Simulation summary

GGA-PBEsol gives the (010) surface of orthorhombic MnNiGe (Pnma) (7.3 Å film) an E<sub>vac</sub> − E<sub>F</sub> of 4.67 eV.
r²SCAN+SOC gives Pt substituting for Ge (Pt<sub>Ge</sub>) in Ti<sub>5</sub>Ge<sub>3</sub> (P6<sub>3</sub>/mcm) (on 1 of 12 sublattice sites) a density of states within about 0.4 eV of the Fermi energy of 0.731 states/eV per atom.
r²SCAN+SOC predicts that the (110) surface of W2IrRh (P4/mmm) (7.7 Å film) has a density of states within about 0.2 eV of the Fermi energy of 0.938 states/eV per atom.
HISS predicts that a (110)-oriented dipalladium silicide surface (Fm-3m) (12.0 Å slab) has a computed E<sub>gap</sub> of 0.00 eV. Experimentally, bulk Pd2Si (P-62m) has a band gap of 0 eV (a metal, no gap).
DD-r²SCANH predicts that O substituting for F (O<sub>F</sub>) in Cs<sub>2</sub>CaMnF<sub>6</sub> (Fm-3m) (on 1 of 18 sublattice sites) has a computed largest E<sub>g</sub> near the Fermi energy of 6.173 eV, a computed occupied-unoccupied gap of 6.173 eV, a total spin magnetic moment of the cell of 14 μ_B and a largest local magnetic moment (spin contribution) of 4.542 μ_B.
GGA-PBEsol predicts that a neutral O interstitial in MgSc2Zn (P4/mmm) (32-atom cell, from the pure elements) has a formation energy E<sub>f</sub> of -5.18 eV.
GGA-PBEsol predicts that V<sub>5</sub>SeS<sub>3</sub> (Cm) has a density of states within about 0.4 eV of the Fermi energy of 0.641 states/eV per atom and an energy of mixing ΔE<sub>mix</sub> (reference states: V<sub>5</sub>Se<sub>4</sub> and V<sub>5</sub>S<sub>4</sub>, both in space group I4/m) of 3.185 meV per atom.
GGA-PBEsol gives a neutral Mg-on-Ga antisite defect (Mg<sub>Ga</sub>) in MgZrGa<sub>2</sub> (P4/mmm) (32-atom cell, chemical potentials of the pure elements) a formation energy E<sub>f</sub> of 0.75 eV.
HSE06 gives Ga<sub>7</sub>HgP<sub>4</sub>As<sub>4</sub> (P1) (middle impurity pair) a computed occupied-unoccupied gap of 0.154 eV.
HSE12s gives a (10-10)-oriented YNi<sub>2</sub>In surface (P6<sub>3</sub>/mmc) (3.8 Å slab) (remark: doubtful: it includes the strain energy of another functional's geometry) a γ<sub>surf</sub> of 1.62 J/m^2.
GGA-PBEsol predicts that a (001)-oriented Ti<sub>5</sub>In<sub>6</sub> surface (Immm) (19.8 Å slab) has an E<sub>vac</sub> − E<sub>F</sub> of 3.97 eV.
GGA-PBEsol gives a neutral W-on-Ti antisite defect (W<sub>Ti</sub>) in TiTaW<sub>2</sub> (P4mm) (32-atom supercell) a density of states within about 0.4 eV of the Fermi energy of 0.999 states/eV per atom.
v2-sregTM gives Sc substituting for Ti (Sc<sub>Ti</sub>) in TiMnPtAl (F-43m) (on 1 of 8 sublattice sites) (remark: doubtful: the moment doesn't fit the electron count, so bands are partly filled on this k-mesh) a total spin magnetic moment of the cell of 0.778 μ_B and a largest local magnetic moment (spin contribution) of 0.130 μ_B.
HSE06 predicts that neutral N in an interstitial position (N<sub>i</sub>) in Mg<sub>6</sub>Pt<sub>5</sub>Au (P2/m) (24-atom cell, chemical potentials of the pure elements) (remark: doubtful: it includes the strain energy of another functional's geometry) has a formation energy E<sub>f</sub> of 1.94 eV.
HSE06 gives a neutral vacant S site (Va<sub>S</sub>) (site 2 of 3) in a sheet of TiSnS<sub>3</sub>Se (36-atom supercell) a computed largest E<sub>g</sub> near the Fermi energy of 0.260 eV and a computed occupied-unoccupied gap of 0.000 eV.
MEAM (force field) predicts that a (10-10)-oriented CoV surface (P6<sub>3</sub>/mmc) (8.1 Å slab) has a γ<sub>surf</sub> of 2.42 J/m^2.
GGA-PBEsol predicts that a (10-10)-oriented Mg<sub>2</sub>FeGa<sub>3</sub> surface (P6<sub>3</sub>/mmc) (4.5 Å slab) has an average nearest-neighbor distance of 2.638 Å, a slab thickness d between the centres of the outermost atoms of 3.219 Å and a shortest interatomic contact of 2.517 Å.
N12 predicts that a film, in (10-11) orientation, of yttrium disilicide (roughly 8 Å in thickness, outermost Si sites occupied by Ge) (remark: doubtful) has a density of states within about 0.2 eV of the Fermi energy of 0.413 states/eV per atom.
r²SCAN gives a (11-20)-oriented MgCd<sub>3</sub>S<sub>2</sub>Se<sub>2</sub> surface (R3m) (4.2 Å slab) a γ<sub>surf</sub> of 0.37 J/m^2.
GGA-PBEsol predicts that Ru4RhPt3 (P4mm) has a B<sub>0</sub> of 312 GPa.
r²SCAN gives a neutral Al vacancy in SrAl2As2 (P63/mmc) (40-atom cell, from the pure elements) (remark: doubtful: it includes the strain energy of another functional's geometry) a formation energy E<sub>f</sub> of 3.01 eV.
GGA-PBEsol predicts that Ir<sub>3</sub>RhSi<sub>4</sub> (Pm) has a density of states within about 0.4 eV of the Fermi energy of 0.357 states/eV per atom.
HSE06 gives a neutral native Sc interstitial (Sc<sub>i</sub>) in yttrium orthoscandate (R-3) (40-atom cell, chemical potentials of the pure elements) (remark: doubtful: it includes the strain energy of another functional's geometry) a formation energy E<sub>f</sub> of 3.18 eV.
LDA gives a free-standing 2D crystal of HfV<sub>2</sub>SnS<sub>8</sub> (Pm) (2-layer) a density of states within about 0.2 eV of the Fermi energy of 0.532 states/eV per atom, a spin polarization ratio near the Fermi energy of 44.07 % and a largest local magnetic moment (spin contribution) of 0.867 μ_B.
HISS gives La<sub>2</sub>Ni<sub>3</sub>PtSi<sub>4</sub> (P-4m2) a density of states within about 0.4 eV of the Fermi energy of 0.388 states/eV per atom.
PET-OMAD-S (machine-learned potential) gives a neutral vacant Sn site (Va<sub>Sn</sub>) (site 4 of 4) in Sn<sub>4</sub>S<sub>7</sub>Te (Pm) (24-atom cell, chemical potentials of the pure elements) (remark: doubtful: it includes the strain energy of another functional's geometry) a formation energy E<sub>f</sub> of 3.39 eV.
SevenNet-l3i5 (machine-learned potential) predicts that caesium manganese bromide (P6<sub>3</sub>/mmc) (remark: not the ground state) has a mean atomic volume of 35.0 Å³/atom. In experiments on it, the volume is 32.76 Å³/atom (diffraction).
HSE06 gives Zr2SbP (P63/mmc) a computed E<sub>gap</sub> of 0.00 eV.
HSE06 predicts that a (110)-oriented LaYRuPd surface (F-43m) (7.4 Å slab) has a density of states within about 0.2 eV of the Fermi energy of 0.407 states/eV per atom.
PBEsol+DMFT gives the (10-10) surface of Zr3Co2PtAl3 (P-62m) (6.0 Å film) a largest local d moment surviving at long times in the paramagnet of 0.134 μ_B, a largest instantaneous d-electron local moment of 1.432 μ_B and a mass enhancement m*/m of 1.081.
LDA predicts that a neutral native O interstitial (O<sub>i</sub>) in portlandite (CaH<sub>2</sub>O<sub>2</sub>) (45-atom cell, chemical potentials of the pure elements) (remark: doubtful: it includes the strain energy of another functional's geometry) has a formation energy E<sub>f</sub> of 0.42 eV.
HSE06 predicts that a (100)-oriented Sc<sub>3</sub>Si surface (Pnma) (10.7 Å slab) has a computed E<sub>gap</sub> of 0.00 eV.